Simulation summary

PBE0@PBE gives w-aluminum nitride a calculated smallest direct gap of 6.245 eV. As measured, AlN (P63mc) has a band gap of 6.2 eV (wurtzite, 300 K, direct).

HSE06 predicts that gallium(III) arsenide in No. 216 (on the lattice of GaP) has a calculated smallest direct gap of 2.478 eV. In the lab, unstrained GaAs (sphalerite, F-43m) shows a band gap of 1.43 eV (at Γ).

AM05 gives K$_2$MgPtF$_6$ in No. 139 (at 5 GPa) a calculated smallest direct gap of 1.644 eV.

GW (G0W0@PBE) gives wurtzite indium(III) phosphide in No. 186 a calculated smallest direct gap of 1.065 eV. Experiment gives InP (P63mc) a band gap of 1.42 eV (nanostructure, 300 K, photoluminescence).

PBE gives alpha-cristobalite germanium oxide in No. 92 (-2.4% biaxial strain in the (001) plane, other dimensions held) a calculated smallest direct gap of 3.152 eV. In the lab, unstrained GeO2 (rutile, P42/mnm) shows a band gap of 4.68 eV.

HSE06@PBE gives Zr3Se2S4 in P-1 a calculated smallest direct gap of 2.146 eV.

B3PW91 gives K2Te in Fm-3m (+2.25% shear strain between [001] and [110]) a calculated smallest direct gap of 3.672 eV.

HSE06 predicts that CuAu-ordered Al$_{0.5}$In$_{0.5}$As (+1.6% uniaxial strain along [110]) has a calculated smallest direct gap of 1.322 eV.

HSE06 predicts that YAl$_3$O$_6$ in No. 146 has a calculated smallest direct gap of 6.809 eV.

PBE+SOC predicts that GeTeO4 in Cmmm has a calculated smallest direct gap of 1.604 eV.

GW (G0W0@LDA) gives wurtzite beryllia (+0.8% uniaxial strain along [0001]) a calculated smallest direct gap of 10.64 eV. Experimentally, unstrained BeO (P63mc) has a band gap of 10.6 eV.

HSE06@PBE gives MgCd$_2$ZnO$_4$ in No. 8 (at 10 GPa) a calculated smallest direct gap of 1.906 eV.

r2SCANh predicts that TiSi$_3$O$_8$ in No. 65 has a calculated smallest direct gap of 3.198 eV.

PBEsol predicts that CsRbSn2Br6 in P4/mmm has a calculated smallest direct gap of 0.418 eV.

GW (G0W0@PBEsol) gives GaAl$_2$N$_3$ in No. 164 (+2.4% biaxial strain in the (10-10) plane) a calculated smallest direct gap of 5.007 eV. When GaAl2N3 (alloy, P63mc) is measured, the band gap is 4.87 eV (film, optical transmittance and reflectance).

PBEsol gives AlGa3O6 in Cm (+2% biaxial strain in the (010) plane) a calculated smallest direct gap of 2.492 eV. Measurements on Al0.5Ga1.5O3 (alloy, monoclinic beta, C2/m) find a band gap of 5.15 eV (film, XPS energy loss onset).

HSE06@PBE gives high-temperature tetragonal niobium oxide phosphate (-1% biaxial strain in the (001) plane) a calculated smallest direct gap of 5.734 eV.

r2SCAN predicts that hexagonal boron nitride (-0.75% biaxial strain in the (0001) plane) has a calculated smallest direct gap of 4.194 eV. Experiment gives BN (hexagonal (layered), P63/mmc) a smallest direct gap of 6.42 eV (film, 300 K, photocurrent excitation spectroscopy).

mBJ gives wurtzite cadmium(II) sulfide in No. 186 a calculated smallest direct gap of 2.649 eV. In the lab, it shows a band gap of 2.4 eV (295 K).

PBE gives O2-lithium cobaltate in No. 186 (-0.75% biaxial strain in the (0001) plane) a calculated smallest direct gap of 1.180 eV.

GW (G0W0@PBEsol) gives ZrSiC2 in P63mc (+3% biaxial strain in the (0001) plane, other dimensions held) a calculated smallest direct gap of 1.329 eV.

HSE06 gives alpha-GeTe in R3m a calculated smallest direct gap of 0.721 eV.

r2SCAN0 predicts that In$_3$PAs$_2$ in No. 119 has a calculated smallest direct gap of 1.221 eV. Experimentally, In3PAs2 (alloy, F-43m) has a band gap of 0.7 eV (0 K, transmission edge and photoluminescence).

PBE0 gives ordered Sc$_{0.6}$In$_{0.4}$N in No. 139 (-3% biaxial strain in the (001) plane, other dimensions held) a calculated smallest direct gap of 2.019 eV.

HSE06@PBE gives an atomically thin sheet of indium monosulfide a calculated smallest direct gap of 2.957 eV.

GW (G0W0@PBE) predicts that WMoSeTe$_3$ in No. 156 (at 3 GPa) (remark: doubtful) has a calculated smallest direct gap of 1.129 eV.

PBEsol+D3(BJ) gives InB$_3$N$_3$P in No. 25 a calculated smallest direct gap of 0.286 eV.

HSE06@PBE gives MgZnSSe in P3m1 a calculated smallest direct gap of 2.726 eV.

GW (G0W0@PBE) gives ordered Mg$_{0.5}$Cd$_{0.5}$Te in No. 156 a calculated smallest direct gap of 2.248 eV.

HSE03 predicts that cubic magnesium germanide has a calculated smallest direct gap of 1.626 eV. Measurements on it find a smallest direct gap of 1.64 eV (antifluorite, E0 transition at k = 0, tentative assignment, electroreflectance).

r2SCAN+D3(BJ) gives an atomically thin sheet of BiSbSe$_3$ a calculated smallest direct gap of 1.283 eV.

HSE06@PBE predicts that 19H-silicon carbide in No. 156 (+1.2% biaxial strain in the (0001) plane) has a calculated smallest direct gap of 4.126 eV. Experimentally, unstrained SiC (3C, F-43m) has a smallest direct gap of 6.0 eV (298 K).